* rutile SnO2, (100)-plane biaxial strain: -3.6%, cell clamped out of plane: PET-OMat-S+D3(BJ) (machine-learned potential) (remark: without LO-TO splitting) highest phonon wavenumber at q = 0 (without LO–TO splitting) 792 cm-1 [experiment: unstrained SnO2 (rutile, P42/mnm): highest zone-centre phonon = 776 cm⁻¹ (B2g Raman)]
* CdPt2In [Pmm2]: HSE (remark: without LO-TO splitting) highest phonon wavenumber at q = 0 (without LO–TO splitting) 173 cm-1
* CaSrF2 [No. 12]: rev-vdW-DF2 density of electronic states g(E) within roughly 0.4 eV on either side of the Fermi level 0.459 states/eV per atom
* Cs2K2Mg4SbAs3 [I4mm]: HSE calculated Eg 1.6 eV
* MgH4O2Br2 [No. 12], at the lattice parameters of MgH4O2I2: GGA-PBEsol lowest zone-center optical phonon frequency (negative if imaginary) 31.64 cm-1, average ε∞ 2.484, mean long-wavelength refractive index 1.576
* NbW2S4Te2 [No. 8], P = 1.5 GPa: BEEF-vdW density of electronic states g(E) within roughly 0.2 eV on either side of the Fermi level 0.434 states/eV per atom
* Sc2RuPt [No. 123], under biaxial strain of +3% in the (100) plane: GGA-PBEsol (remark: without LO-TO splitting) highest phonon wavenumber at q = 0 (without LO–TO splitting) 307 cm-1
* AuAl [Pm-3m]: r²SCAN formation energy per atom -0.2 eV atom⁻¹ [experiment: AuAl (phase not stated): formation enthalpy = -77.4 kJ/mol (assumed ordered)]
* YHfPtPd [No. 216]: r²SCAN density of electronic states g(E) within roughly 0.2 eV on either side of the Fermi level 0.752 states/eV per atom, average electron speed at the Fermi level 5.032 10⁵ m/s
* Sr2ZnO3 [No. 62]: GGA-PBEsol lowest zone-center optical phonon frequency (negative if imaginary) 55.59 cm-1
* HgGa2Se4 [P-42m]: mBEEF calculated Eg (direct) 1.164 eV [experiment: HgGa2Se4 (thiogallate, I-4): smallest direct gap = 1.95 eV (300 K, optical)]
* SC16 GaAs, under biaxial strain of +0.75% in the (111) plane: CHGNet 0.3.0+D3(BJ) (machine-learned potential) (remark: without LO-TO splitting) highest phonon wavenumber at q = 0 (without LO–TO splitting) 188 cm-1 [experiment: unstrained GaAs (F-43m): highest zone-centre phonon = 268.2 cm⁻¹ (far-infrared ellipsometry)]
* Sn3Ge3Se3STe2 [No. 8]: GGA-PBEsol average volume per atom 25 A^3/atom
* Sn2Ge2SSe3 [No. 6]: r²SCANh+SOC calculated Eg (direct) 1.582 eV
* SiSn [No. 53]: PET-OMAD-S (machine-learned potential) (remark: metallic, and in good metals electrons carry most of the heat; the lattice part leaves out scattering by electrons, so may be too high) average lattice thermal conductivity at 300 K 7.520 W/(m·K), mean κ_lat of the monoisotopic crystal at T = 300 K 7.811 W/(m·K)
* GaAl4As2Bi3 [I-4m2]: r²SCAN (remark: without LO-TO splitting) highest phonon wavenumber at q = 0 (without LO–TO splitting) 342 cm-1
* Fr2Li3I5 [No. 12]: r²SCAN+D3(BJ)-ATM average volume per atom 39 A^3/atom
* WCoRu [No. 44]: PET-OMat-S (machine-learned potential) bulk modulus B0 253 GPa
* α-CdSO4 [No. 31]: HSE calculated Eg 5.2 eV
* LaAlSe2 [No. 11]: GGA-PBEsol average volume per atom 23 A^3/atom
* Ta3W2Co [P4/mmm]: r²SCAN+rVV10 density of electronic states g(E) within roughly 0.2 eV on either side of the Fermi level 0.749 states/eV per atom
* CsPbBiCl6 [P312]: LDA (remark: doubtful: it relaxed to a cell whose proportions differ from the given one's by over 8%) elastic constant C33 8.76 GPa, elastic constant C44 5.82 GPa, Voigt-Reuss-Hill Poisson ratio ν_VRH 0.402, polycrystalline longitudinal sound velocity 1.955 km s⁻¹, shear sound speed (polycrystalline) 0.791 km s⁻¹, elastic-constant Debye temperature TD 81.95 K
* Ca6Si2SO [No. 12]: GGA-PBEsol hole conductivity effective mass (directional harmonic mean) 0.198 m0, polycrystalline shear modulus in the Voigt-Reuss-Hill approximation 23.75 GPa, polycrystalline Young's modulus (Hill) 61.73 GPa, highest Gamma-point phonon wavenumber of the calculated cell 346.9 cm-1, Voigt-Reuss-Hill Poisson ratio ν_VRH 0.299, polycrystalline longitudinal sound velocity 5.847 km s⁻¹
* Rh7Sn [No. 225]: HSE bulk modulus B0 261 GPa
* SrCu2O2 [No. 141]: TM (remark: doubtful: it includes the strain energy of another functional's geometry) formation energy per atom -1.4 eV atom⁻¹
* H4SnNCl3 [No. 146]: GAM lowest zone-center optical phonon frequency (negative if imaginary) 54.75 cm-1
* HfNiBi [No. 216], under biaxial strain of -3% in the (110) plane: r²SCAN density 12.67 g/cm³, mean nearest-neighbor separation 2.620 Å, smallest first-neighbour distance of nickel 2.620 Å, first-shell Ni bond distance (max.) 2.720 Å, strain perpendicular to the (110) plane 3.575 %
* ScS2 [No. 12]: BEEF-vdW calculated Eg 1.5 eV
* CaPd2P4 [No. 139]: r²SCAN-L average volume per atom 19 A^3/atom
* Mg3Hf3Ir3In2Ga [No. 44]: HSE formation energy per atom -0.6 eV atom⁻¹
* Be2Zr [No. 191]: MS-B86bl calculated Eg 0.0 eV
* CoB [No. 187]: HSE calculated Eg 0.0 eV [experiment: CoB (Pnma): band gap = 0 eV (a metal, no gap)]